Computed values

Formula  Symmetry  Case  Method  Remark  Cell volume per atom [Å^3/atom]  expt.
Ti4Al2CN  P-3m1, trigonal  under uniaxial strain of -1.5% in the [1-100] direction  GGA-PBEsol  -  13.1  -
GaTaO4  Cmc21  -  PET-OMat-S (machine-learned potential)  -  13.0  -
SiO2  I4/mmm  at 12 GPa  GGA-PBEsol  -  16.3  SiO2 (P3221) at ambient pressure: volume = 12.55 Å³/atom (diffraction)
Fe3PdN  Pm-3m  -  SevenNet-0 (machine-learned potential)  -  11.5  -
Ti3Co3Ge2Si  P-62m, hexagonal  biaxially strained by +0.5% in the (0001) plane  GGA-PBE  -  13.6  -
CuGaSSe  Cc, monoclinic  -  PET-MAD-S 1.6 (machine-learned potential)  -  20.2  -
InTe  Fm-3m  at 3 GPa  PET-OMat-S (machine-learned potential)  -  29.2  InTe (Fm-3m) at ambient pressure: volume = 29.22 Å³/atom (diffraction)
CdCuO2  R3m  -0.5% uniaxial strain along [0001]  optB86b-vdW  doubtful  13.8  -
Sr2LaRuO6  R-3, rhombohedral  biaxially strained by -1.5% in the (11-20) plane  GGA-PBE  -  14.8  -
rocksalt neodymium monoselenide  Fm-3m, cubic  -  GGA-PBE  -  27.4  volume = 24.25 Å³/atom (diffraction)
Cd3Pb  R-3m, rhombohedral  -  MACE-MPA-0 (machine-learned potential)  -  26.0  -
AuNiO2  P-4m2, tetragonal  under uniaxial strain of +3.6% in the [110] direction  GGA-PBEsol  -  11.9  -
B2 MgY  Pm-3m  -  r²SCAN  -  27.8  volume = 27.65 Å³/atom (diffraction)
orthorhombic dinickel germanide  -  biaxially strained by -1% in the (100) plane  PET-OMat-S (machine-learned potential)  -  11.8  -
MgSnO2  Imma, orthorhombic  under uniaxial strain of -2.4% in the [010] direction  PBE+D3(BJ)  -  16.3  -
Fe3Pd4Ni2Si3  P-3m1, trigonal  -  MACE-MPA-0 (machine-learned potential)  -  13.0  -
Mn  Im-3m  -  r²SCAN  not the ground state  10.8  Mn (I-43m): volume = 12.21 Å³/atom (298 K, diffraction)
BaCuTeF  P4/nmm, tetragonal  -  WC  -  21.8  -
WZrS2Te2  P-6m2, hexagonal  biaxially strained by +1% in the (0001) plane  rVV10  -  24.8  -
ordered Sn0.5Si0.5O2  Cmmm, orthorhombic  biaxially strained by -1.2% in the (010) plane  GGA-PBEsol  -  9.7  -
Fe3Si  Fm-3m  -  GGA-PBEsol  -  10.6  volume = 11.34 Å³/atom (diffraction)
ordered In0.5Ga0.5P  Pmn21, orthorhombic  -  r²SCAN  -  22.9  -
AlB7P8  P-6m2  at 6 GPa  PBE+D3(BJ)  -  14.1  -
BaPbHf2O6  P4/mmm, tetragonal  biaxially strained by -4.5% in the (001) plane  GGA-PBEsol  -  13.2  -